Crystal; Symmetry; System; Functional; Volume [Å³ per atom]; experiment
Th2HfO6; P2_1/c; -; r2SCAN; 14; -
Cr2MnC; Pnma; -; r2SCAN; 10; -
LaBN2; R-3c; -; r2SCAN+rVV10; 13; LaBN2 (P-1): volume 12.64 Å³/atom (diffraction)
MoS; Pm; spin polarisation off; r2SCAN+rVV10; 17; -